crystal  symmetry  system  functional  remark  result  observed
tetragonal SiS2  I-42d  -  GW (G₀W₀@PBEsol)  -  computed energy gap 4.01 eV  -
orthorhombic Al2AuInP4  Pmm2  under uniaxial strain of -1.6% in the [010] direction  GFN1-xTB (tight binding)  -  atomic volume 22.5 Å^3/atom  -
rhombohedral ordered Mg0.2Zn0.8Se  R3m  -  PET-OMat-S (machine-learned potential)  -  formation energy -0.81 eV/atom  -
tetragonal ordered Si0.5Ge0.25Sn0.25  P-4m2  -1% biaxial strain parallel to (110)  PBEsol  -  energy relative to the unstrained structure 1.995 meV per atom; half-trace of the in-plane stress tensor (compression negative) -1.279 GPa  -
Ga5PAs4  R3m  -  SevenNet-l3i5 (machine-learned potential)  -  formation energy -0.36 eV/atom  -
orthorhombic ordered Hf0.5Zr0.5O2  Pmmn  +0.8% biaxial strain parallel to (001)  PBE  -  maximum distance from Hf to its first-shell neighbors 2.075 Å; lattice strain perpendicular to the (001) planes -0.315 %  -
monoclinic ordered Mg0.25Hg0.75Se  Pm  -  MACE-MPA-0 (machine-learned potential)  -  G_VRH 13.24 GPa; VRH Young's modulus 35.76 GPa  -
tetragonal Al3As2Sb  I-4m2  -  PET-MAD-S 1.6 (machine-learned potential)  -  atomic volume 25.0 Å^3/atom  -
wurtzite AlN  P63mc  +1% uniaxial strain along [11-20]  r²SCAN  -  average electron effective mass 0.31 m_0  -
monoclinic Ga6Te2Se3S  Cm  -  r2SCAN+D3(BJ)  -  hole effective mass mh* harmonically averaged over directions 0.346 m_0  -
WVSe2Te2  P-6m2  no spin  LDA  doubtful: it includes the strain energy of another functional's geometry  energy difference E − EFM (reference initialized as FM) -9.57 meV per V atom  -
L12-ordered PtFe3  -  -  revPBE  -  atomic volume 13.3 Å^3/atom  volume 12.97 Å³/atom (diffraction)
cubic ordered GaSb0.25As0.75  P-43m  -  PBEsol0  -  computed energy gap 1.35 eV  GaSb0.25As0.75 (alloy, F-43m): band gap 1.08 eV (film, 300 K, photoemission)
tetragonal SnHgAg2Se4  I-42m  -  MACE-MPA-0 (machine-learned potential)  -  bulk modulus B0 40 GPa  -
orthorhombic CoCdK2P2  Cmce  -  PBE  -  atomic volume 23.9 Å^3/atom  -
CsLaMoO5  P4/nmm  -  PBEsol  -  ε(0) 11.3  -
orthorhombic AuInS  Pma2  -  optB88-vdW  -  D(E) averaged from about 0.4 eV below to about 0.4 eV above EF 0.145 states/eV per atom  -
tetragonal AlBiZnS4  I-4  -  PET-MAD-S 1.6+D3(BJ) (machine-learned potential)  -  C11 56.00 GPa; C12 47.54 GPa; C13 28.69 GPa; C33 54.59 GPa; C44 -27.84 GPa  -
TiSn2S3Se3  P3m1  +1.6% biaxial strain in the (0001) plane  r2SCAN+rVV10  -  computed Eg^dir 0.564 eV  -
tetragonal ZrO2  P4_2/nmc  +2.4% biaxial (001) strain at constant perpendicular cell length  CHGNet 0.3.0 (machine-learned potential)  -  lowest optical phonon frequency at Γ (imaginary shown as negative) -76.59 cm⁻¹  -
L21 AlPt2Mn  -  cell parameters taken from MnAu2Al  PBE  -  net spin moment 1.08 μB per atom  -
ScNbFe4  P-6m2  at 5 GPa  r²SCAN  -  D(E) averaged from about 0.4 eV below to about 0.4 eV above EF 0.607 states/eV per atom; spin polarisation of the electronic states near the Fermi level 5.74 %; maximum local spin moment 2.358 Bohr magnetons  -
rhombohedral Al4NiRhRu2  R-3m  under uniaxial strain of -3% in the [0001] direction  PW91  -  atomic volume 13.0 Å^3/atom  -
hexagonal ZnKP  P6_3/mmc  -1% biaxial strain parallel to (0001)  HSE06@PBE  -  computed Eg^dir 1.677 eV  -
orthorhombic Au2Ag2SSe  Amm2  -  PW91  doubtful: it relaxed to a cell whose proportions differ from the given one's by over 8%  formation energy 0.08 eV/atom  -
rhombohedral ordered Cd0.5Hg0.5Te  R3m  under uniaxial strain of -1% in the [1-100] direction  Stillinger-Weber (force field)  -  energy relative to the unstrained structure 0.497 meV per atom; uniaxial normal stress (compression negative) -0.468 GPa  -
HfZr3C3N  R3m  +1.6% biaxial strain in the (0001) plane  PBEsol  -  D(E) averaged from about 0.2 eV below to about 0.2 eV above EF 0.163 states/eV per atom; energy relative to the unstrained structure 10.13 meV per atom; half-trace of the in-plane stress tensor (compression negative) 8.211 GPa  -
hexagonal ReSnTe4  P-6m2  -  SCAN  -  D(E) averaged from about 0.2 eV below to about 0.2 eV above EF 0.590 states/eV per atom  -
Zn2Mn3O8  C2/m  -  PBE  -  net spin moment 0.69 μB per atom  -
CrB-type YSi  Cmcm  -2.4% biaxial strain in the (100) plane  PBE  -  length of lattice vector a 4.348 Å; length of lattice vector b 10.30 Å; cell length c 3.745 Å; calculated density 4.631 g cm⁻³; mean nearest-neighbor separation 2.684 Å; shortest Si nearest-neighbour distance 2.454 Å  YSi (Cmcm): a = 4.25 Å (on the paper's own axes); unstrained YSi (Cmcm): density 4.53 g/cm³ (X-ray)
Mg5ZnO6  P2/m  -  PBE  -  average electron effective mass 0.32 m_0  -
La2AgGa  P4/mmm  at 6 GPa  PBEsol  -  length of lattice vector a 3.531 Å; cell length c 7.610 Å; calculated density 7.972 g cm⁻³; mean nearest-neighbor separation 3.123 Å; average La-site bond length (14 nearest neighbors) 3.346 Å  -